Calculated properties

With SevenNet-l3i5 (machine-learned potential), we obtain for LaPO4 in I41/amd a formation enthalpy of -3.03 eV/atom. Experimentally, LaPO4 (P21/c) has a formation enthalpy of -1994 kJ/mol (powder, 298 K, oxide melt solution calorimetry). With GGA-PBEsol, we obtain for RbFeH4 in P4/mmm, tetragonal (remark: not the ground state) a formation enthalpy of 0.12 eV/atom. With SCAN, we obtain for LiI in Fm-3m a formation enthalpy of -1.49 eV/atom. Experimentally, it has a formation enthalpy of -271.1 kJ/mol (NaCl type, 298 K). With SevenNet-0 (machine-learned potential), we obtain for MgCd3S2Se2 in Amm2, orthorhombic a formation enthalpy of -0.80 eV/atom.